Benchmark for C8H14 (P21/c)

Volume
- calculated, r2SCAN+rVV10: 8.22 Å³/atom
- expt.: 8.99 Å³/atom (150 K, diffraction)